First-principles data

| Crystal | Symmetry | Case | Functional | Remark | Result | experiment |
|---|---|---|---|---|---|---|
| SrCuZnGe2 | I-4m2, tetragonal | - | PET-OMat-S (machine-learned potential) | - | arithmetic mean of the Voigt and Reuss shear moduli 35.39 GPa; VRH-averaged elastic modulus E 89.00 GPa; C11 117.6 GPa; C12 25.35 GPa; C13 37.55 GPa; C33 114.8 GPa | - |
| W2RuCo5 | Amm2, orthorhombic | +1.5% uniaxial strain along [010] | PBEsol | - | DOS near E_F (about ±0.2 eV) 0.900 states/eV per atom; E(ε) − E(0) 3.392 meV atom⁻¹; uniaxial tensile stress (negative in compression) 6.057 GPa | - |
| lutetium hafnate (Lu2Hf2O7) | C2/m, monoclinic | - | MACE-MPA-0 (machine-learned potential) | - | bulk modulus B 122 GPa | - |
| Sr2PdAg | Fm-3m, cubic | - | MACE-MPA-0 (machine-learned potential) | - | Debye temperature Θ_D from the average sound velocity 171.9 K | - |
| Mn2Au5Si | Pbam, orthorhombic | - | PBEsol | - | DOS near E_F (about ±0.4 eV) 0.522 states/eV per atom; spin polarization near the Fermi level -40.03 %; largest local magnetic moment (spin contribution) 3.916 Bohr magnetons | - |
| half-Heusler TiNiGe | - | +0.8% uniaxial strain along [111] | SCAN | - | V/N 14.6 Å³ per atom | - |
| CaLaNi4As4 | P4/mmm, tetragonal | - | WC | - | DOS near E_F (about ±0.2 eV) 0.539 states/eV per atom | - |
| YSc2SnC | P4/mmm, tetragonal | - | r²SCAN-L | - | formation energy from the elements -0.81 eV/atom | - |
| VCo3 | P63/mmc | - | HISS | - | calculated E_gap 0.00 eV | - |
| Ti3Cr2C2N3 | I4mm, tetragonal | at 12 GPa | PBEsol | - | V/N 8.7 Å³ per atom | - |
| In2Cu2BiSb | P-4m2 | at 1 GPa | LDA | - | V/N 21.6 Å³ per atom | - |
| Sc4PdAg3 | P4/mmm, tetragonal | - | r2SCAN | - | calculated E_gap 0.00 eV | - |
| ScWMo4 | C2/m, monoclinic | - | RPA@r²SCAN | - | formation energy from the elements 0.05 eV/atom | - |
| chalcopyrite zinc silicon diarsenide | - | +3.6% uniaxial strain along [001], other dimensions held | N12 | - | calculated min. direct gap 0.878 eV | unstrained ZnSiAs2 (chalcopyrite, I-42d): smallest direct gap = 2.13 eV (300 K, A transition, pseudodirect material) |
| SnZrVS6 | P3m1, trigonal | - | LDA | - | magnetic moment per atom 0.11 μB/atom | - |
| InGaSbAs | Cm, monoclinic | at 1 GPa | r2SCAN | - | V/N 28.2 Å³ per atom | - |
| Ga3PAsSb | P3m1 | on the lattice of Al3PAsSb | PBEsol | - | mean nearest-neighbor separation 2.451 Å; mean distance d_avg of the 4 nearest atoms from the Ga site 2.502 Å | - |
| MnP-type palladium monogermanide | Pnma, orthorhombic | at 5 GPa | vdW-DF | - | DOS near E_F (about ±0.2 eV) 0.240 states/eV per atom | - |
| C9H8BrNO | P-1, triclinic | at 2 GPa | r²SCAN+D3(BJ) | - | V/N 9.0 Å³ per atom | C9H8BrNO (P-1) at ambient pressure: volume = 10.67 Å³/atom (298 K, diffraction) |
| Na2MgZnF6 | R3, rhombohedral | - | evGW0@r²SCAN | - | calculated min. direct gap 10.34 eV | - |
| Ti2Fe2Ir2SnAl | P-4m2 | -2% uniaxial strain along [110] | HISS | - | calculated E_gap 0.00 eV | - |
| Hf2NbFe4Ge4 | Immm | - | MACE-MPA-0 (machine-learned potential) | without LO-TO splitting | top zone-centre optical mode 285 1/cm | - |
| elemental fluorine (F) | Cmce, orthorhombic | - | evGW0@r²SCAN | - | calculated min. direct gap 10.76 eV | - |
| CsBe4As3 | P4/mmm, tetragonal | +3% uniaxial strain along [001] | r2SCAN | - | directionally averaged hole effective mass (harmonic mean) 0.285 m0; E(ε) − E(0) 3.645 meV atom⁻¹; uniaxial tensile stress (negative in compression) 2.084 GPa | - |